C18H20N2O14S2 in P-1 was studied in r2SCAN+rVV10, where its mean atomic volume equals 9.4 Å^3/atom. Sr5Cu4 in P63/mcm was studied in r²SCAN, where its mean atomic volume equals 30.9 Å^3/atom. Within r2SCAN+rVV10, Ag1 La1 P2 Se6 in P-31c is found to have a mean atomic volume of 27.1 Å^3/atom. Within r²SCAN, Ca2 Ga3 Pt4 Zr1 in P-4m2 is found to have a mean atomic volume of 19.4 Å^3/atom. Within r²SCAN, Sc4NiIr2 in R-3m is found to have a mean atomic volume of 18.3 Å^3/atom. Within r2SCAN+rVV10, C28H8F10S4 in P-1 is found to have a mean atomic volume of 11.4 Å^3/atom. Measurements on it find a volume of 11.87 Å³/atom (153 K, diffraction). Within r²SCAN, Mn5FeCo4 in P4/mmm is found to have a mean atomic volume of 11.9 Å^3/atom. Within r²SCAN, Eu1 H6 K1 N3 in P21/c is found to have a mean atomic volume of 12.1 Å^3/atom. Within r²SCAN, B4 Ta2 Zr1 in Immm is found to have a mean atomic volume of 10.8 Å^3/atom. La6 Pt3 Te1 in P21/m was studied in r²SCAN, where its mean atomic volume equals 32.0 Å^3/atom. Within r²SCAN, Hf1 In1 Zr2 in P4/mmm is found to have a mean atomic volume of 22.7 Å^3/atom. Ag3 S2 Tl1 in Pbcn was studied in r²SCAN, where its mean atomic volume equals 21.7 Å^3/atom. Experiment gives it a volume of 21.01 Å³/atom (diffraction). CmTc2O8 in Fm-3m was studied in r²SCAN, where its mean atomic volume equals 20.0 Å^3/atom. Within r²SCAN, DyPt2Si2 in I4/mmm is found to have a mean atomic volume of 17.0 Å^3/atom. Ga1 Pb4 Rb3 in Pmmn was studied in r²SCAN, where its mean atomic volume equals 41.0 Å^3/atom. Within r²SCAN, YAcUO6 in P-31c is found to have a mean atomic volume of 16.8 Å^3/atom.